Simulation summary

DFT-PBEsol predicts that Mg3Sb2 (P-3m1) (at 1 gigapascals) (remark: doubtful) has a basal-plane linear expansion coefficient α⊥ at 300 K of 14.78 ppm/°C and a linear expansion coefficient α∥c at 300 K of 17.11 ppm/°C. As measured, Mg3Sb2 (trigonal, CaAl2Si2-type, P-3m1) at ambient pressure has a linear thermal expansion coefficient of 18.8 10⁻⁶/K (in the basal plane, 299 to 770 K, multi-temperature synchrotron powder XRD) and a linear thermal expansion coefficient of 24.2 10⁻⁶/K (along c, 299 to 770 K, multi-temperature synchrotron powder XRD).